Compound; Symmetry; System; Functional; Volume [Å³/atom]; lab value
tetragonal AlBN2; #115; -; GGA-PBE; 8.2; -
CsCl-type MgAg; -; under biaxial strain of +4.5% in the (001) plane; EAM (force field); 19.8; unstrained MgAg (Pm-3m): volume = 17.64 Å³/atom (diffraction)